formula  space group  system  method  remark  result  expt.
LaAg2AlPb  I4mm, tetragonal  3 + 3 superlattice  MS-PBEl  doubtful: it includes the strain energy of another functional's geometry  heat of formation -0.38 eV atom⁻¹  -
IrGaSi  P2/c  2 + 2 superlattice  DFT (r2SCAN)  -  calculated bandgap 0.00 eV  -
Ru3Ir  P63/mmc, hexagonal  -  DFT (r2SCAN)  -  volume per atom 13.7 Å^3/atom  -
Ba2Sr2Hg3Ga  Pm  2 + 2 superlattice  DFT-PBEsol  -  volume per atom 32.9 Å^3/atom  -
NbSeSH  R3m, rhombohedral  2 + 2 superlattice  r²SCAN+D3(BJ)  -  elastic stiffness constant C44 13.92 GPa; Poisson's ratio (Voigt–Reuss–Hill average) 0.237  -
Po3AsP  P2/m, monoclinic  1 + 1 superlattice  rev-vdW-DF2  -  heat of formation 0.15 eV atom⁻¹  -
ordered ZnSi0.5Ge0.5PSb  P1, triclinic  1 + 1 superlattice  MACE-MPA-0 (machine-learned potential)  -  arithmetic mean of the Voigt and Reuss shear moduli 27.97 GPa; Young's modulus (Voigt–Reuss–Hill average) 73.18 GPa; highest Γ-point phonon frequency of the simulation cell 399.2 cm⁻¹; Poisson's ratio (Voigt–Reuss–Hill average) 0.308; aggregate compressional wave velocity V_P 4.644 km s⁻¹; aggregate shear-wave velocity V_S 2.446 km s⁻¹  -
CdPbP2  I-42d, tetragonal  -  DFT (r2SCAN)  -  heat of formation 0.02 eV atom⁻¹  -
Ti6WIr5  Cmmm, orthorhombic  -  SevenNet-0 (machine-learned potential)  doubtful: it relaxed to a cell whose proportions differ from the given one's by over 8%  volume per atom 15.3 Å^3/atom  -
Cu6InSn  P4/nmm, tetragonal  2 + 2 superlattice  vdW-DF3-opt1  -  DOS within ~0.4 eV of E_F 0.256 states/eV per atom  -
Mg2ZnCdSSe3  Cm  1 + 1 superlattice  DFT (r2SCAN)  -  heat of formation -1.16 eV atom⁻¹  -
C11b Cr2Al  I4/mmm, tetragonal  -  hybrid DFT (HSE06)  -  bulk modulus 206 GPa  -
ordered YTa0.5Nb0.5O4  P2/c, monoclinic  2 + 2 superlattice  DFT-PBEsol  -  reflectance R at λ = 589 nm 16.29 %; n at 589 nm 2.354; imaginary part of the refractive index at 589 nm 0.000; n at 193 nm 2.621; imaginary part of the refractive index at 193 nm 0.944  -
A15 triniobium aluminide  -  -  SevenNet-0 (machine-learned potential)  -  heat of formation -0.20 eV atom⁻¹  formation enthalpy -77 kJ/mol, or -0.2 eV/atom (powder, 298 K, Knudsen effusion vapour pressure)
ordered HfTa0.5Nb0.5Mn2  P4/mmm, tetragonal  1 + 1 superlattice  DFT (LDA)  -  DOS within ~0.4 eV of E_F 0.871 states/eV per atom; largest on-site spin moment 0.000 μ_B  -
ordered Cs1.5Rb0.5KAs  P3m1, trigonal  -  DFT (r2SCAN)  -  heat of formation -0.44 eV atom⁻¹  -